According to r²SCAN, Ca1 Ga2 (P6₃/mmc) has a formation energy of -0.6 eV per atom. In experiments on Ca1 Ga2 (P63/mmc), the formation enthalpy is -116 kJ/mol (give or take 0.05, at 298 K, by liquid-gallium solution calorimetry). At the r²SCAN level, cubic SrTiO₃ shows a formation energy of -3.5 eV per atom. In experiments on SrTiO3 (Pm-3m), the formation enthalpy is -1680.7 kJ/mol (298 K). At the r²SCAN level, a statistically disordered mixed crystal of Zr₂Co₀.₅Ir₀.₅ (I4/mcm) shows a formation energy of -0.5 eV per atom. At the r²SCAN level, a random alloy of In0.75La1.25O3 (Ia-3) (remark: The cell didn't keep the structure that is given, since its atoms moved up to 0.9 Å from their sites, so its values are those of a distorted form) shows a formation energy of -2.9 eV per atom. At the r²SCAN level, β-TaON (P21/c) shows a formation energy of -2.2 eV per atom. According to r²SCAN, triclinic CaGe₂O₅ has a formation energy of -2.3 eV per atom. According to r²SCAN+rVV10, a random alloy of CdSnAs1.8P0.2 (I-42d) has a formation energy of -0.2 eV per atom. According to r²SCAN, Bi1 O2 (P4₂/mnm) has a formation energy of -1.0 eV per atom.